Simulation summary

| crystal | space group | measured | theory | cell volume per atom [Å³/atom] |
|---|---|---|---|---|
| NdAg3As | P4/nmm | - | DFT (r2SCAN) | 21 |
| Pb₂Ru₂O₇ | Ima2 | - | DFT (r2SCAN) | 13 |
| Sr₂Mg₂CrH₈ | R-3m | - | r2SCAN+rVV10 | 13 |
| Rb₈In₂₇Sb₁₉ | R3 | - | r2SCAN+rVV10 | 34 |
| Ta₂CBi₂S₂ | R-3m | - | vdW-DF3-opt2 | 20 |
| LiAgIn₂Te₄ | Pc | - | DFT (r2SCAN) | 34 |
| half-Heusler LuPdSb | F-43m | - | DFT (r2SCAN) | 23 |
| SnO | P2₁3 | SnO (P4/nmm): volume = 17.46 Å³/atom (diffraction) | DFT (r2SCAN) | 18 |
| ScHf₂Ta₃C₆ | C2/m | - | DFT (r2SCAN) | 12 |
| Cs₆Cd₆Te₁₁ | Pmc2₁ | - | r2SCAN+rVV10 | 40 |
| Ti₄Ir₃ | I4/mmm | - | DFT (r2SCAN) | 15 |
| KNa2Pb3Mg3In3Se12 | Imma | - | DFT (r2SCAN) | 25 |